Task: estimate the HSEsol result for GaAl4As4Sb (space group R3m).
Answer: computed smallest direct gap 0.883 eV

Task: estimate the HSE06@PBE result for Mg2GeSiO6 (space group Cc) (+3.6% uniaxial strain along [010]).
Answer: computed smallest direct gap 5.562 eV

Q: What does DFT (PBEsol) give for CdZnSn2O6 (space group R3) (biaxial ε∥ = -0.5%, (0001) plane)?
A: The computed smallest direct gap is 1.313 eV.

Experiment gives Sn3SSe5 (alloy, P-3m1) an optical gap of 1.41 eV (300 K, piezoreflectance).
Q: What does DFT-LDA give for Sn3SSe5 (space group P3m1)?
A: The computed smallest direct gap is 0.663 eV.

Q: What does HSE06@PBE give for SrCaO2 (space group P4/mmm)?
A: The computed smallest direct gap is 5.224 eV.

Q: What does GLLB-SC give for an atomically thin sheet of Sb2Se2Te (biaxial strain ε∥ = +0.8%)?
A: The computed smallest direct gap is 1.458 eV.

In the lab, CuI (zincblende, F-43m) shows a band gap of 3.1 eV.
Task: estimate the r2SCAN+D3(BJ) result for wurtzite CuI (space group P6_3mc).
Answer: computed smallest direct gap 1.795 eV

Q: What does HSE06@PBE give for Sn3Ge3Si6N16 (space group P1) (biaxial ε∥ = -2.25%, (010) plane)?
A: The computed smallest direct gap is 4.225 eV.

Q: What does PBE+D3(BJ) give for W4S3Se5 (space group Cm) (uniaxial strain ε = +3% along [010])?
A: The computed smallest direct gap is 1.305 eV.

Task: estimate the DFT (PBEsol) result for BAlN2 (space group P3m1).
Answer: computed smallest direct gap 4.989 eV

Q: What does HSE06 hybrid DFT give for CdHgSe2 (space group P-4m2)?
A: The computed smallest direct gap is 0.565 eV.

Task: estimate the HSE06@PBE result for ZnGeO3 (space group C2/c).
Answer: computed smallest direct gap 4.175 eV